DFT results

We ran GGA-PBE on Pb<sub>3</sub>Ti<sub>2</sub>SnO<sub>9</sub> (P4/mmm) (remark: doubtful: it includes the strain energy of another functional's geometry) and found that its heat of formation is -1.93 eV atom⁻¹.

We ran GGA-PBEsol on a sheet of NiBrI and found that its maximum atom-resolved spin moment is 1.251 μB.

We ran DFT-LDA on Au<sub>2</sub>ZnSiS<sub>4</sub> (I-42m) and found that its calculated E<sub>gap</sub> is 0.19 eV.

Experimentally, ZnS (F-43m) at ambient pressure has a volume of 19.84 Å³/atom (diffraction). We ran GGA-PBE on zinc-blende ZnS (at 6 GPa) and found that its volume is 18.8 Å³ per atom.

When RhIrAl<sub>2</sub> (P4/mmm) (on the lattice of RhCoAl2) is calculated with DFT-LDA, the density of states within about 0.2 eV of the Fermi energy is 0.231 states/eV per atom and the average electron speed at the Fermi level is 4.817 10⁵ m/s.

As measured, unstrained SiO2 (P3121) has a volume of 12.56 Å³/atom (diffraction). When α-quartz SiO<sub>2</sub> (P3<sub>1</sub>21) (+1.2% biaxial strain in the (0001) plane) is calculated with Tersoff (force field), the volume is 13.9 Å³ per atom.

When HgZn<sub>5</sub>Te<sub>6</sub> (Cm) is calculated with r²SCAN, the heat of formation is -0.50 eV atom⁻¹.

When SrCaPCl (P4/mmm) is calculated with GGA-PBE (remark: doubtful: it includes the strain energy of another functional's geometry), the heat of formation is -1.60 eV atom⁻¹.

When LiH (Fm-3m) is calculated with WC, the calculated E<sub>gap</sub> is 2.82 eV.

We ran SevenNet-0+D3(BJ) (machine-learned potential) on HfZrTi<sub>2</sub>Se<sub>8</sub> (Cmm2) and found that its lowest zone-centre optic mode frequency (negative when imaginary) is -29.02 1/cm.

We ran GGA-PBE on Ta<sub>2</sub>FeB<sub>2</sub> (P4/mbm) and found that its volume is 11.3 Å³ per atom.

We ran r²SCAN on VCoGe (P63/mmc) (on the lattice of MnCoGe) and found that its density of states within about 0.2 eV of the Fermi energy is 0.866 states/eV per atom, its near-E<sub>F</sub> spin polarization is 16.71 % and its maximum atom-resolved spin moment is 0.473 μB.

We ran GGA-PBEsol on WMoO<sub>6</sub> (Cmm2) (+3% uniaxial strain along [001], other dimensions held) and found that its strain-induced change in total energy is 5.703 meV per atom and its uniaxial stress (+ tensile, − compressive) is 3.997 GPa.

Measurements on FeF2 (P42/mnm) find a = 4.697, c = 3.309 Å (diffraction) and a density of 4.28 g/cm³ (rutile). When rutile FeF2 (P42/mnm) is calculated with r²SCAN, the lattice constant a is 4.647 angstrom, the lattice parameter c is 3.330 angstrom, the theoretical density is 4.333 g/cm3, the shortest center-to-vertex distance in the Fe coordination polyhedron is 1.976 angstrom and the first-shell Fe bond distance (max.) is 2.119 angstrom.

We ran revTPSS on MoSiC<sub>2</sub> (P3m1) (remark: doubtful: it includes the strain energy of another functional's geometry) and found that its heat of formation is 0.17 eV atom⁻¹.

We ran HSE06@PBE on CsSnBr<sub>3</sub> (Pm-3m) (on the lattice of CsSnI3) and found that its calculated E<sub>gap</sub> is 1.79 eV.